First-principles data

With PET-MAD-S 1.6 (machine-learned potential), we obtain for AlBGa2P3Sb [P3m1] (under biaxial strain of +1.5% in the (0001) plane, other dimensions fixed) a strain energy per atom of 4.842 meV per atom and an avg. in-plane stress (+ = tension) of 2.516 GPa.
Calculations on TlUF6 [R-3] with PBEsol yield a B_0 of 13 GPa.
In experiments on Ta2C (P-3m1), the volume is 13.77 Å³/atom (293 K, diffraction). Calculations on α-ditantalum carbide with AM05 yield a V/N of 14 Å^3/atom.
Calculations on CrNiPd2 [I-4m2] with SevenNet-l3i5 (machine-learned potential) yield a highest Γ-point phonon frequency of the simulation cell of 236.6 1/cm.